Computed values

Within PET-OMat-S (machine-learned potential), Rb2WOCl5 (I4mm) (+0.75% uniaxial strain along [001]) is found to have a lowest zone-centre optic mode frequency (negative when imaginary) of -32.67 1/cm. Within LDA, CuNiCo4 (F-43m) (on the lattice of TiNiCo4) is found to have a density of states within about 0.2 eV of the Fermi energy of 1.624 states/eV per atom, a degree of spin polarisation around EF of -73.07 % and a highest spin magnetic moment among all atomic sites of 1.671 Bohr magnetons. Within PBEsol, rock-salt ZrN (Fm-3m, no. 225) (-1.5% equibiaxial strain in (111)) is found to have a density of states within about 0.2 eV of the Fermi energy of 0.317 states/eV per atom, a Fermi velocity averaged over the Fermi surface of 10.28 10⁵ m/s, a direction-averaged Drude plasma frequency of 8.837 eV, an intraband plasma energy for polarisation parallel to the basal plane of 8.859 eV, an ωp ∥ c of 8.791 eV and an orientationally averaged ρλ figure of merit of 6.759 10⁻¹⁶ Ω m². Experiment gives ZrN (Fm-3m) a plasma energy of 7.35 eV (film, 295 K, Drude-Lorentz fit to published optical spectra), a plasma energy of 8.08 eV (film, Drude-Lorentz fit to a published dielectric function) and a plasma energy of 8.07 eV (at room temperature, by spectroscopic ellipsometry, on an epitaxial film). Within RPA@r2SCAN, WMoS4 (P-6m2, no. 187) is found to have a formation energy per atom of -1.02 eV atom⁻¹. CaWSeO3 (P1) was studied in TASK (remark: doubtful), where its reciprocal of the direction-averaged inverse hole effective mass equals 0.935 m0. Sr2TlIO6 (R3, no. 146) was studied in evGW0@PBEsol, where its calculated direct band gap equals 4.612 eV. ScTiMn4 (F-43m) was studied in PBEsol, where its a-axis lattice constant equals 6.747 Å, its mass density equals 6.761 g cm⁻³, its mean NN distance equals 2.518 Å, its shortest Ti nearest-neighbour distance equals 2.796 Å and its distance from titanium to the furthest atom in its first coordination sphere equals 2.921 Å. Within HSE06+BSE, SrPb2O2I2 (C2/m) is found to have a lowest direct exciton binding energy of 0.451 eV, a lowest bright exciton energy of 2.997 eV and a refractive index at λ = 589 nm from the Bethe–Salpeter equation of 2.504. Within r²SCAN, RbCs2NbO4 (I-42m, no. 121) is found to have an elastic constant C13 of 25.39 GPa, an elastic constant C33 of 45.98 GPa, an elastic constant C44 of 3.16 GPa, a Poisson's ratio from the Hill-averaged bulk and shear moduli of 0.415, a polycrystalline longitudinal sound velocity of 3.004 km s⁻¹ and a transverse elastic wave velocity in the polycrystal of 1.144 km s⁻¹. Within r²SCAN, B3Al2P4As (R3m, no. 160) (remark: doubtful) is found to have a lattice thermal conductivity κL along c at 300 K of 13.20 W/m·K. Within PBEsol, BaCa8As6 (R-3, no. 148) is found to have a volume of 29.0 A^3/atom. InGa3Sb4 (Amm2, no. 38) was studied in r²SCAN, where its lowest zone-centre optic mode frequency (negative when imaginary) equals 36.21 1/cm, its isotropic average of the lattice thermal conductivity tensor at 300 K equals 16.18 W/m·K and its Tr(κL)/3 at 300 K with zero isotopic mass variance equals 16.38 W/m·K. Within PBEsol, BaSr2S3 (Immm, no. 71) (remark: without LO-TO splitting) is found to have a highest optical phonon frequency at Γ of 298 1/cm. Ti4CN3 (Amm2, no. 38) was studied in PBEsol (remark: without LO-TO splitting), where its highest optical phonon frequency at Γ equals 665 1/cm. PdMgF6 (R-3) (on the lattice of PdZnF6) was studied in optB88-vdW, where its calculated E_gap equals 1.79 eV. MgAl2Te4 (R-3m, no. 166) was studied in BEEF-vdW (remark: without LO-TO splitting), where its highest optical phonon frequency at Γ equals 385 1/cm.